Simulation summary

* pyrite-type PtBi2 in Pa-3: SevenNet-l3i5 (machine-learned potential) volume 26.5 A^3/atom [lab value: volume 25.09 Å³/atom (diffraction)]
* Zr4C3N in R-3m, #166, biaxial ε_∥ = -1.5%, (0001) plane: PET-OMAD-S (machine-learned potential) volume 12.2 A^3/atom
* cadmium chloride in R-3m, #166: r2SCAN+rVV10 volume 24.6 A^3/atom [lab value: volume 24.94 Å³/atom (diffraction)]
* gamma-cobalt orthosilicate, biaxial ε_∥ = +3%, (001) plane: DFT (PBE) volume 10.0 A^3/atom [lab value: unstrained Co2SiO4 (Pnma): volume 10.62 Å³/atom (diffraction)]
* titanium vanadium nitride Ti4VN5 in R-3m, #166, biaxial ε_∥ = +2.25%, (11-20) plane: GFN1-xTB (tight binding) volume 8.9 A^3/atom
* Fe2PtPd in P4/mmm, no spin: DFT (PBE) volume 13.0 A^3/atom
* ordered CdSe0.5Te0.5 in P-6m2, #187: SevenNet-0 (machine-learned potential) volume 26.8 A^3/atom
* TaSiC2 in P3m1, -3.6% uniaxial strain along [0001]: SevenNet-l3i5 (machine-learned potential) volume 12.1 A^3/atom